{"formula": "orthorhombic platinum monosilicide(001) surface", "case": "t_film = 9.0 Å", "xc": "DFT (LDA)", "workfunction [eV]": 5.0, "expt.": "PtSi (Pnma): work function = 5.4 eV (approximate mid-value of reported values)"}
{"formula": "hexagonal cadmium(II) selenide(11-20) surface", "sg": "#194", "case": "t_film = 4.1 Å", "xc": "DFT (PBE)", "electron affinity [eV]": 4.8, "expt.": "CdSe (P63mc): electron affinity = 4.95 eV (approximate value)"}
{"formula": "zinc-blende ZnO(110) surface", "case": "t_film = 6.4 Å", "xc": "DFT (PBEsol)", "calculated E_gap [eV]": 1.3, "expt.": "bulk ZnO (zinc blende, F-43m): band gap = 3.27 eV"}
{"formula": "3R-molybdenum(IV) selenide", "case": "two-dimensional (2D) nanosheet, thickness of 3 layers", "xc": "DFT (LDA)", "remark": "doubtful", "electron affinity [eV]": 4.3}
{"formula": "rhombohedral PtZnGa2Al2", "sg": "#160", "case": "cadmium dopant on an aluminum site (CdAl) (4-fold site), Cd doping level: 25%", "xc": "DFT (PBEsol)", "unit cell dimension a [Å]": 4.199, "length of lattice vector c [Å]": 20.95, "avg. dopant–NN distance (4 neighbors) [Å]": 2.654, "relative change in mean atomic volume [%]": 2.798}
{"formula": "Bi2InSbTe6", "sg": "Pm", "xc": "r²SCAN+rVV10", "remark": "doubtful: it includes the strain energy of another functional's geometry", "E_form [eV/atom]": -0.2}
{"formula": "face-centered cubic ytterbium(001) surface", "case": "t_film = 21.5 Å", "xc": "LAK", "workfunction [eV]": 2.7, "expt.": "Yb (Fm-3m): work function = 2.6 eV (approximate value)"}
{"formula": "orthorhombic KFe2S3(110) surface", "sg": "#63", "case": "t_film = 6.7 Å", "xc": "PET-OMat-S (machine-learned potential)", "specific surface energy [J m⁻²]": 0.1}
{"formula": "K3P", "sg": "P63/mmc", "case": "(0001) surface, 10.1 Å film", "xc": "HSE06@PBE", "IP [eV]": 2.5}
{"formula": "orthorhombic copper silver sulfide", "sg": "#63", "xc": "hybrid DFT (HSE06)", "calculated E_gap [eV]": 1.1, "expt.": "AgCuS (room-temperature orthorhombic (beta), Cmc21): band gap = 0.9 eV (optical diffuse reflectance)"}
{"formula": "orthorhombic SnSiO4", "sg": "#20", "case": "neutral oxygen vacancy (VO) (site 2 of 2), 24-atom simulation cell, with respect to the elemental phases", "xc": "DFT (r2SCAN)", "defect formation enthalpy ΔH_f [eV]": 3.7}
{"formula": "SnGe3", "sg": "R3m", "case": "(11-20) surface, 6.3 Å film, hydrogen-capped", "xc": "PBE+D3", "IP [eV]": 4.7}